Experiment gives MoCo3 (P63/mmc) a formation enthalpy of -21.2 kJ/mol (298 K, solid-electrolyte emf data). r²SCAN predicts that D019 MoCo3 [P63/mmc] (remark: doubtful: it includes the strain energy of another functional's geometry) has a ΔHf of 0.11 eV per atom.
r²SCAN predicts that indium on the germanium site (site 1 of 2) in tetragonal ordered Sn₀.₀₆₂₅Ge₀.₁₂₅Si₀.₈₁₂₅ [P-42m, #111] (1 of 4 replaced) has a cell length a of 5.531 Å, a unit-cell edge length c of 11.26 Å, an average bond length at the dopant site (4 nearest neighbors) of 2.561 Å and a relative change in volume per atom of 1.415 %.